Computed values

vdW-DF predicts that a neutral Si vacancy (5-fold site) in MgLa2Rh4Si3 in P-4m2 (30-atom cell) has a DOS within ~0.4 eV of EF of 0.556 states/eV per atom.
HSE06 hybrid DFT gives the Li5CuO4 (100) surface in C2/m, No. 12 (thickness t = 4.5 Å) an ionization energy of 6.6 eV.
r2SCAN meta-GGA predicts that the Hf2Pt2InSb (110) surface in I-42d, No. 122 (thickness t = 6.7 Å) has an E_surf of 1.8 J/m^2.
DFT (PBEsol) gives the (010) surface of indium sulfide (In2S3) in Fddd, No. 70 (thickness t = 5.4 Å) an E_surf of 0.2 J/m^2.
r2SCAN meta-GGA gives a Pb_Ga center (site 3 of 5) in ordered GaP0.8Sb0.2 in Cm, No. 8 (site fraction 1/15) a computed largest Eg near the Fermi energy of 0.468 eV and a computed E_gap (HOMO-LUMO) of 0.000 eV.
HSE06 hybrid DFT gives the (010) surface of MgCd2O3 in Cc (5.2 Å film) a computed E_gap of 2.7 eV.
Measurements on undoped Ca3Mn2O7 (Cmc21) find a band gap of 1.29 eV (polycrystal, 295 K, diffuse reflectance). DFT (PBEsol) gives a Cr_Mn center in orthorhombic Ca3Mn2O7 in Cmc2_1, No. 36 (site fraction 1/8) (remark: not the ground state; doubtful: the moment doesn't fit the electron count, so bands are partly filled on this k-mesh) a computed largest Eg near the Fermi energy of 0.292 eV and a computed E_gap (HOMO-LUMO) of 0.000 eV.
DD-r2SCANH predicts that Ca2NI in P6_3/mmc, No. 194 has a computed largest Eg near the Fermi energy of 4.049 eV and a computed E_gap (HOMO-LUMO) of 4.049 eV.
DFT (PBEsol) predicts that the (100) surface of LaRhPdP2 in P4/nmm (6.3 Å film) has an electron work function of 4.0 eV.
HISS gives the (001) surface of Ba4In2O in I41/amd (22.8 Å film) a DOS within ~0.2 eV of EF of 0.645 states/eV per atom.
SOGGA gives a Si_As center (site 3 of 3) in U2Cu2As3O in P4/nmm, No. 129 (16.7% Si doping) a DOS within ~0.4 eV of EF of 1.333 states/eV per atom, a spin polarisation near the Fermi level of 78.08 %, a net spin magnetic moment per cell of 7.574 μB and a largest on-site spin moment of 2.073 μB.
DFT-LDA predicts that a neutral N vacancy in a sheet of CuC3NH4I (40-atom cell) (remark: doubtful: the moment doesn't fit the electron count, so bands are partly filled on this k-mesh) has a net spin magnetic moment per cell of 0.778 μB and a largest on-site spin moment of 0.080 μB.